First-principles data

With r2SCAN meta-GGA, we obtain for CuGd<sub>2</sub>RbTe<sub>4</sub> (No. 63) a largest atomic moment of 7.02 μB, a magnetisation of 0.00 T and a lead of parallel spins over the best other order of -4 meV per magnetic atom.
Calculations on orthorhombic arsenic(V) oxide with r2SCAN meta-GGA yield a shear modulus of 44 GPa and a Young's modulus of 114 GPa.
Calculations on InAuSe<sub>2</sub> (No. 121) with HSE06 hybrid DFT yield an energy of formation of -0.47 eV per atom.
With r2SCAN meta-GGA, we obtain for the (10-12) surface of Ti3SiC2 (P63/mmc) a surface energy of 2.39 J/m².
Calculations on covellite copper monosulfide with r2SCAN+rVV10 yield a volume of 16.6 Å³ per atom. As measured, it has a volume of 17.01 Å³/atom (diffraction).
Calculations on Ni<sub>7</sub>Fe (No. 225) with PBEsol+DMFT at 600 K with a fixed double counting yield a magnetic ions' share of the states at the poorer edge of the gap by DMFT, taken as 0 if there is no gap or a wide band sets it of 0.00 % and a mean lasting moment of the Fe atoms by DMFT of 2.65 μB.
With r2SCAN+U, we obtain for TmCoO3 (Pnma) a bulk modulus of 231 GPa.
With r2SCAN meta-GGA, we obtain for Ti<sub>6</sub>LaO<sub>12</sub> (No. 12) an energy of formation of -3.31 eV per atom.
With r2SCAN meta-GGA, we obtain for TaLiO<sub>2</sub> (No. 194) an energy of formation of -2.59 eV per atom.
With r2SCAN+rVV10, we obtain for PtGeS (Pca21) an energy of formation of -0.69 eV per atom.
With r2SCAN meta-GGA, we obtain for a (100)-oriented surface of chalcopyrite lithium indium telluride (remark: perhaps lowered by a distortion) a surface energy of 0.44 J/m².
With r2SCAN meta-GGA, we obtain for a (321)-oriented surface of IrNb<sub>3</sub> (No. 223) a surface energy of 2.87 J/m².